Computed values

Within r2SCAN, Gd2Co7-type Ni$_{7}$Y$_{2}$ (remark: the magnetic order is undecided) is found to have a net moment of 0.2 μB per atom. In experiments on Ni7Y2 (R-3m), the net moment is 0.0622 μB/atom.

Within r2SCAN, rock-salt HfC is found to have a net moment of 0.0 μB per atom.